Simulation summary

At the PET-OMAD-S (machine-learned potential) level, tetragonal BaMoO4 shows a bulk modulus B of 60 GPa. Measurements on BaMoO4 (I41/a) find a bulk modulus of 56 GPa (scheelite, high-pressure synchrotron powder X-ray diffraction).
According to SOGGA11, IrCuAl2 in P-6m2 has a mean density of states in a window of roughly ±0.2 eV centred on E_F of 0.565 states/eV per atom, a Fermi velocity averaged over the Fermi surface of 4.735 10⁵ m/s, an isotropically averaged Drude plasma energy of 6.354 eV, a Drude plasma frequency for light polarized in the basal plane of 5.484 eV, a c-axis unscreened plasma energy of 7.808 eV and an orientation-averaged ρλ product of 8.323 10⁻¹⁶ Ω m².
According to DFT (PBEsol), BaGaPO in P3m1 has a wavenumber of the lowest-lying optical phonon at the Brillouin zone centre (negative if imaginary) of 87.42 cm^-1, a relative permittivity ε_r (electronic contribution, averaged over directions) of 7.836 and a long-wavelength index of refraction (isotropic average) of 2.799.
According to r2SCAN meta-GGA, TiPtCu2 in Cmcm has a formation energy from the elements of -0.4 eV atom⁻¹.
According to DFT-LDA, TiNi2Al3 in P4/mmm (keeping the CoNi2Al3 lattice) has a calculated energy band gap of 0.0 eV.
According to r2SCAN+SOC, Cd2SeTe in Pmmn has a mean density of states in a window of roughly ±0.2 eV centred on E_F of 0.218 states/eV per atom.
According to DFT (PBEsol), MnFeB2 in Amm2 has a Poisson's ratio (Hill) of 0.242, a polycrystalline longitudinal sound velocity of 8.778 km/s, a transverse elastic wave velocity in the polycrystal of 5.120 km/s and an elastic Debye temperature θ_D of 848.3 K.
According to DFT (PBEsol), Ag2CuSbS4 in I-42m has a formation energy from the elements of -0.1 eV atom⁻¹.
According to DFT-LDA, Ti3Mo in Immm has a mean density of states in a window of roughly ±0.2 eV centred on E_F of 1.351 states/eV per atom and a Fermi velocity averaged over the Fermi surface of 2.842 10⁵ m/s.
At the DFT (PBEsol) level, stannite Cu2CdSiTe4 in I-42m (-1% strain applied along the [100] axis) shows an elastic strain energy of 0.346 meV per atom and a uniaxial normal stress (compression negative) of -0.401 GPa.
According to PET-OMat-S (machine-learned potential), Cs2Na2ZrS3Se in P1 has a volume of 39 A^3/atom.
According to HSE03, LaZnSi in I41md has a volume of 23 A^3/atom.
At the r2SCAN meta-GGA level, BaSbO3 in R-3 shows a volume of 15 A^3/atom.
According to DFT (PBEsol), RbLi2InBrCl5 in P1 has an arithmetic mean of the Voigt and Reuss shear moduli of 7.31 GPa, an E_Hill of 18.95 GPa, a highest Γ-point phonon frequency of the simulation cell of 314.4 cm^-1, a formation energy referenced to the R-3 phases of RbLi2InCl6 and RbLi2InBr6 of 0.501 meV per atom, a Poisson's ratio (Hill) of 0.296 and a polycrystalline longitudinal sound velocity of 3.001 km/s.
At the PET-MAD-S 1.6 (machine-learned potential) level, CaZn3Se4 in P-43m shows a volume of 26 A^3/atom.
According to MS0, V2Pt3Zn in P4/mmm has a volume of 14 A^3/atom.
At the r2SCAN meta-GGA level, wolframite InTaO4 in P2/c (+1% axial strain along [010] at fixed cross-section) shows a nearest-neighbor distance averaged over all atoms of 1.966 Å, a minimum distance from Ta to its nearest neighbors of 1.895 Å and a distance from tantalum to the furthest atom in its first coordination sphere of 2.134 Å.
At the DFT (PBEsol) level, ordered Mg0.25Hg0.75S0.5Se0.5 in R3m shows a bulk modulus B of 54 GPa.
According to DFT-LDA, ScCd3AlO6 in R3m has a calculated energy band gap of 0.6 eV.
According to SevenNet-0 (machine-learned potential), Sr2Fe2MnCoSi4 in C222 has an arithmetic mean of the Voigt and Reuss shear moduli of 32.61 GPa, an E_Hill of 82.45 GPa, a highest Γ-point phonon frequency of the simulation cell of 384.5 cm^-1, a formation energy referenced to the I-4m2 phases of SrFeCoSi2 and SrFeMnSi2 of 1.849 meV per atom, a Poisson's ratio (Hill) of 0.264 and a polycrystalline longitudinal sound velocity of 4.532 km/s.
At the r2SCAN meta-GGA level, MgGa2Se2STe in P1 (remark: doubtful) shows a hole conductivity effective mass (directional harmonic mean) of 0.497 m_e.
According to r2SCAN meta-GGA, LiTaRuGe in F-43m (keeping the LiTaRuSn lattice) has a nearest-neighbor distance averaged over all atoms of 2.727 Å and a mean Ge-site bond distance (CN = 8) of 2.727 Å.
At the DFT (PBEsol) level, YZrPt4Al2 in P-6m2 shows a mean density of states in a window of roughly ±0.2 eV centred on E_F of 0.582 states/eV per atom, an arithmetic mean of the Voigt and Reuss shear moduli of 56.24 GPa, an E_Hill of 151.3 GPa, a second-order elastic constant C11 of 247.4 GPa, a second-order elastic constant C12 of 150.7 GPa and a second-order elastic constant C13 of 109.0 GPa.
According to r2SCAN meta-GGA, CuSnTe2 in R-3m has a volume of 25 A^3/atom.